Calculations on an atomically thin sheet of BiSbSeTe2 (C2/m, monoclinic) (layer number N = 1) with PBE+D3 yield an ionization potential of 5.2 eV. Calculations on neutral antisite ruthenium on the molybdenum sublattice in MoRuP (P31m, trigonal) (27-atom supercell) with PBE yield a density of states within about 0.4 eV of the Fermi level of 0.663 states/eV per atom. Calculations on the (11-20) surface plane of Pb3CdTe4 (R-3m, rhombohedral) (film thickness 4.5 Å) with PBEsol yield a mean distance to the nearest neighbour of 2.939 Å, a distance between the film's outermost nuclei of 2.608 Å and a shortest distance between two atoms of 2.860 Å. Calculations on a neutral Zn vacancy in ZnCr2Se4 (Fd-3m) (28-atom cell) with LDA yield a net spin moment of the cell of 22 μB and a largest spin moment on one atom of 3.243 μB. Calculations on the (010) surface plane of Y2Cl3 (C2/m, monoclinic) (film thickness 5.8 Å) with PBE yield an ionization potential of 3.0 eV. With rVV10, we obtain for an atomically thin sheet of TiSTe (P3m1, trigonal) (layer count 4) (remark: doubtful) a density of states within about 0.2 eV of the Fermi level of 0.396 states/eV per atom. With PBEsol, we obtain for the (001) surface plane of AuIn2Sb2 (P2/c, monoclinic) (film thickness 8.6 Å) a work function of 4.3 eV. With PBE, we obtain for the (11-20) surface plane of CdBeSeTe (P3m1, trigonal) (film thickness 10.4 Å) a surface energy of 0.2 J/m². With PBE, we obtain for the (110) surface of NiAgCu2Al2 (P4mm) (6.4 Å film) a surface energy of 1.1 J/m². With r²SCAN, we obtain for an atomically thin sheet of alpha-As2Te3 (C2/m, monoclinic) (layer number N = 1) an electron affinity of 4.1 eV. Calculations on a neutral B interstitial in Mo3B2 (P4/mbm) (30-atom cell) with r²SCAN yield a largest shift of a host atom of 0.375 Å. With AM05, we obtain for a neutral Al interstitial in Al (Fm-3m) (36-atom cell) a density of states within about 0.4 eV of the Fermi level of 0.422 states/eV per atom. With AM05, we obtain for V5S4 (I4/m, tetragonal) a density of states within about 0.2 eV of the Fermi level of 0.594 states/eV per atom. With PBEsol, we obtain for Cs2HgGeCl6 (Amm2, orthorhombic) a lattice constant a of 10.46 Å, a lattice constant b of 7.476 Å and a lattice constant c of 7.504 Å. Calculations on the (001) surface of tetragonal WSi2 (I4/mmm) (7.8 Å film) with PBE yield a work function of 4.5 eV. In experiments on WSi2 (I4/mmm), the work function is 4.7 eV (300 K). Calculations on BaI2 (Pnma, orthorhombic) with LDA yield a mean electronic relative permittivity of 4.793 and a long-wavelength refractive index (mean over directions) of 2.189. Calculations on Cd3Mg3S4Se2 (P3m1, trigonal) with SevenNet-0 (machine-learned potential) yield an elastic constant C44 of 7.30 GPa and a highest zone-centre vibration of the computed cell of 336.3 cm⁻¹. With LDA, we obtain for silicon-site bismuth (next to 2 C) in Si4CGe3 (Amm2, orthorhombic) (substitution level 1/16) (remark: doubtful: it includes the strain energy of another functional's geometry) a substitution energy of -0.4 eV. Calculations on ZnTe (F-43m) with r²SCAN yield a theoretical smallest direct gap of 1.789 eV. Experimentally, it has a band gap of 2.26 eV (298 K). With PBE, we obtain for neutral antisite sulfur on the cobalt sublattice in thiospinel ZnCo2S4 (28-atom supercell) (remark: doubtful) a net spin moment of the cell of 0.226 μB and a largest spin moment on one atom of 0.098 μB. With PBE, we obtain for Na2LiCo3O6 (C2/m, monoclinic) a theoretical smallest direct gap of 0.930 eV. With PBE, we obtain for ilmenite LiNbO3 a volume of 11 Å³ per atom. As measured, it has a volume of 11.26 Å³/atom (diffraction). With PBE, we obtain for a neutral missing antimony atom (next to 1 Al and 3 Ga) in ordered Ga0.5Al0.5Sb (R3m, rhombohedral) (relative to the pure elements, supercell of 28 atoms) (remark: doubtful) a formation energy of 2.8 eV. With PBE, we obtain for a neutral missing arsenic atom (next to 1 Al and 3 In) in ordered In0.75Al0.25As (Pmm2, orthorhombic) (relative to the pure elements, supercell of 32 atoms) a formation energy of 2.7 eV. Calculations on Y5In3O12 (P1, triclinic) with PBEsol yield a volume of 13 Å³ per atom. With PBEsol, we obtain for F substituting for O in IrO2 (P42/mnm) (1 in 16) a lattice constant a of 4.490 Å, a lattice constant c of 3.163 Å, a mean distance from the doped site to its 3 nearest neighbours of 2.070 Å and a change in volume per atom of 1.102 %. With r²SCAN, we obtain for the (111) surface plane of IrSn2 (Fm-3m, cubic) (film thickness 3.7 Å) a work function of 4.4 eV. With EAM (force field), we obtain for FeCo2Ni (P4/mmm, tetragonal) an elastic constant C44 of 104.9 GPa and a Poisson's ratio (Hill average) of 0.342. With revPBE, we obtain for ordered Sn0.125Si0.375Ge0.5 (P-43m, cubic) a volume of 25 Å³ per atom. With r²SCAN, we obtain for a neutral native nitrogen interstitial in HfTaN2 (P-6m2, hexagonal) (36-atom supercell) a largest shift of a host atom of 0.297 Å. Calculations on cubic GeTe (Fm-3m) with PBE yield a theoretical band gap of 0.4 eV. In the lab, GeTe (R3m) shows an optical gap of 0.5 eV. Calculations on the (100) surface of D023 ZrAl3 (I4/mmm) (6.0 Å film) with r²SCAN yield a density of states within about 0.2 eV of the Fermi level of 0.628 states/eV per atom.